DFT results

* LaCuSe2 (space group P2_1/c, no. 14), substitutional phosphorus on the selenium site (5-fold site), x_P = 12.5%: HSE06 hybrid DFT calculated widest band gap in the vicinity of the Fermi level 1.331 eV, calculated energy of the lowest unoccupied state relative to the highest occupied state 0.000 eV
* beta-zinc diphosphide (space group P2_1/c, no. 14), substitutional mercury on the zinc site (site 2 of 2), 1-in-16 replacement: DFT (PBEsol) (remark: doubtful: the cell isn't fully relaxed) calculated widest band gap in the vicinity of the Fermi level 0.671 eV, calculated energy of the lowest unoccupied state relative to the highest occupied state 0.671 eV [experimental value: undoped ZnP2 (beta, monoclinic, P21/c): band gap 1.6 eV (exciton optical spectroscopy)]
* Ba2BiTaO6 (space group R-3), neutral Ta-on-Bi antisite, 40-atom cell: HSE06 hybrid DFT calculated widest band gap in the vicinity of the Fermi level 2.314 eV, calculated energy of the lowest unoccupied state relative to the highest occupied state 0.394 eV, total magnetic moment per cell 2 μ_B, maximum spin magnetic moment on a single atom 1.199 μ_B [experimental value: Ba2BiTaO6 (R-3): band gap 3.2 eV (film, 40 nm, optical absorption)]
* AgInPtO4 (space group Imma), Ge substituting for In, 1 in 4: HSE06 hybrid DFT calculated widest band gap in the vicinity of the Fermi level 2.008 eV, calculated energy of the lowest unoccupied state relative to the highest occupied state 0.000 eV
* Lu2Si2O7 (lutetium disilicate) (space group P2_1/c, no. 14), neutral silicon vacancy, supercell size: 44 atoms: DD-r²SCANH (remark: doubtful) calculated widest band gap in the vicinity of the Fermi level 5.046 eV [experimental value: undoped Lu2Si2O7 (C2/m): optical gap 7.15 eV (10 K, exciton peak in synchrotron VUV luminescence excitation)]
* CdZn5O6 (space group C2/m, no. 12), neutral cadmium-on-zinc antisite (site 3 of 3), supercell size: 24 atoms: BEEF-vdW calculated widest band gap in the vicinity of the Fermi level 0.560 eV, calculated energy of the lowest unoccupied state relative to the highest occupied state 0.560 eV
* Mg3Zn4O7 (space group C2): HSE06 hybrid DFT calculated widest band gap in the vicinity of the Fermi level 3.521 eV, calculated energy of the lowest unoccupied state relative to the highest occupied state 3.521 eV
* chalcopyrite copper aluminium ditelluride: DD-RSH-CAM calculated widest band gap in the vicinity of the Fermi level 2.323 eV, calculated energy of the lowest unoccupied state relative to the highest occupied state 2.323 eV [experimental value: band gap 2.18 eV (single crystal, 80 K, absorption edge from transmission and reflection)]